First-principles data

Task: estimate the r²SCAN result for LiFeCrOsO6 (R3, rhombohedral).
Answer: volume 10.2 Å³/atom

Task: estimate the r²SCANh result for BaLu2O4 (Fd-3m).
Answer: calculated least direct gap 4.64 eV, density 7.83 g/cm³ and energy above competing phases 45 meV/atom

Q: What does r²SCAN give for Heusler YAg2In?
A: The energy of formation is -0.41 eV/atom.

As measured, Mn2(SO4)3 (phase not stated) has a formation enthalpy of -666.9 kcal/mol (298 K).
Q: What does r²SCAN+U give for manganic sulfate (P1, triclinic)?
A: The energy of formation is -1.66 eV/atom.

Task: estimate the r²SCAN result for TiVIr3Zn (P4/nmm, tetragonal).
Answer: density 14.61 g/cm³, energy above competing phases 41 meV/atom, cohesive energy 6.06 eV/atom and states at Fermi level 0.41 per eV per atom

Task: estimate the DD-r²SCANH result for Ca3SiH2 (Pnma).
Answer: calculated band gap 1.06 eV

As measured, LiCoF4 (P21/c) has an ordered moment of 3.62 μB (for Co, at 2 K, by neutron diffraction, on a powder).
Task: estimate the r²SCAN+U result for LiCoF4 (P21/c, monoclinic).
Answer: largest atomic moment 3.09 μB, magnetisation 0.00 T and lead of parallel spins over the best other order -55 meV per magnetic atom

Task: estimate the r²SCAN result for La4NiPtSb4 (P21/m, monoclinic).
Answer: net moment 0.00 μB/atom

Q: What does r²SCAN+rVV10 give for PbCdIn2Te4 (C2, monoclinic)?
A: The energy of formation is -0.42 eV/atom.

Task: estimate the HSE result for Ca2MgP2 (Cmc21, orthorhombic).
Answer: net moment 0.00 μB/atom

Task: estimate the r²SCAN+rVV10 result for RbZnP (P63/mmc, hexagonal).
Answer: density 3.92 g/cm³, energy above competing phases -88 meV/atom and cohesive energy 2.57 eV/atom

In the lab, TiOBr (Pmmn) shows a band gap of 1.65 eV.
Task: estimate the r²SCAN+rVV10 result for titanium oxybromide (Pmmn, orthorhombic).
Answer: calculated band gap 0.28 eV

Q: What does r²SCAN give for URhPtGaSi (P4/nmm, tetragonal)?
A: The energy of formation is -0.94 eV/atom.

Task: estimate the r²SCAN result for Lu2Ni3Si (P63/mmc).
Answer: net moment 0.00 μB/atom

Q: What does r²SCAN+rVV10 give for CsAg2Br3 (Cmcm)?
A: The energy of formation is -0.96 eV/atom.

Task: estimate the r²SCAN result for MgNbO3 (R32, rhombohedral).
Answer: calculated band gap 0.61 eV

Task: estimate the r²SCAN result for LaOs2Si2 (I4/mmm, tetragonal) (no spin).
Answer: density 10.64 g/cm³, cohesive energy 6.66 eV/atom and states at Fermi level 0.42 per eV per atom

Q: What does r²SCAN linear response, Monte Carlo give for K2CoPdF6 (P4/mmm, tetragonal)?
A: The Néel temperature by linear response is 478 K.

Q: What does r²SCAN give for FeVSbO6 (P42nm)?
A: The energy of formation is -1.95 eV/atom.

Q: What does r²SCAN+U give for CsFeSnF6 (F-43m, cubic)?
A: The density is 4.22 g/cm³ and the energy above competing phases is 146 meV/atom.

Task: estimate the r²SCAN result for NaMgCd3P3 (R-3m, rhombohedral).
Answer: energy of formation -0.41 eV/atom

Q: What does GGA-PBE give for Mg3Pd (Cmcm)?
A: The net moment is 0.00 μB/atom.

Q: What does r²SCAN give for RbNaZn2Sb2 (P-3m1, trigonal)?
A: The energy of formation is -0.47 eV/atom.

Task: estimate the r²SCAN result for RbF3 (Pa-3) (no spin).
Answer: volume 20.0 Å³/atom

Q: What does PBEsol, quasi-harmonic to first order give for TiVMoB7 (R-3m, rhombohedral)?
A: The mean linear thermal expansion at 300 K by PBEsol is 5.2 10⁻⁶/K, the mean linear thermal expansion from 300 to 1000 K by PBEsol is 7.3 10⁻⁶/K, the mean Grüneisen parameter at 300 K by PBEsol is 1.45 and the thermal pressure coefficient at 300 K by PBEsol is 4.38 MPa/K.

Task: estimate the r²SCAN result for Rb3Mn4F12 (P4/mmm, tetragonal).
Answer: volume 15.0 Å³/atom

Task: estimate the r²SCAN+rVV10 result for Cs3SeI (Pnma).
Answer: net moment 0.00 μB/atom

Measurements on Zn2In2S5 (R3m) find a volume of 22.00 Å³/atom (diffraction).
Task: estimate the r²SCAN+rVV10 result for Zn2In2S5 (R3m).
Answer: volume 21.8 Å³/atom

Experimentally, PdSe2 (Pbca) has a volume of 21.20 Å³/atom (diffraction).
Q: What does optB86b-vdW give for verbeekite (palladium diselenide)?
A: The volume is 20.3 Å³/atom.

Q: What does r²SCAN+U give for Li3Co2O5 (P-1, triclinic)?
A: The energy of formation is -1.66 eV/atom.

Q: What does r²SCAN+D4 give for phosphorus(V) fluoride (P63/mmc, hexagonal)?
A: The energy of formation is -2.81 eV/atom.

Q: What does r²SCANh give for alpha-FeSO4 (Cmcm)?
A: The band gap by r2SCANh is 2.73 eV and the excess of the least direct gap over the band gap by r2SCANh is 0.00 eV.